First-principles data

- Y3CuO6 (P-1): PBEsol (remark: doubtful) mh* (harmonic average over directions) 1.351 m_0
- Li2PtO3 (C2/m): r2SCAN computed bandgap energy 2.41 eV; vs measured: band gap 2.3 eV (UV-visible reflectance)
- TaCu3 (I4/mmm), fixed TaNi3 cell: EAM (force field) lowest optical-branch frequency at the BZ center (negative for an imaginary mode) 164.7 cm⁻¹
- LaYSbO2 (I4mm): PBEsol lowest optical-branch frequency at the BZ center (negative for an imaginary mode) 73.28 cm⁻¹
- GaAlNAs (P-4m2): HSE06 computed bandgap energy 0.00 eV
- BeS (P42/mnm): WC volume 14.9 Å^3/atom
- BeZnCdTe3 (Cc): GLLB-SC computed min. direct gap 2.524 eV
- SrCa5S2Se4 (C2/m): r2SCAN (remark: doubtful) conduction-band effective mass 0.41 m_0
- Rh3Zn2Sb (P-3m1): r2SCAN formation energy per atom -0.47 eV per atom
- CaLaNi (Cmcm): BEEF-vdW N(E) within ~0.2 eV of EF 0.920 states/eV per atom
- RbCdCl3 (P63/mmc), +0.75% biaxial strain in the (10-10) plane: HSE06 computed bandgap energy 4.89 eV
- NiPt (Pm-3m), fixed NiAl cell: r2SCAN average nearest-neighbor distance 2.479 Å, Pt-site bond length averaged over the 8 nearest neighbours 2.479 Å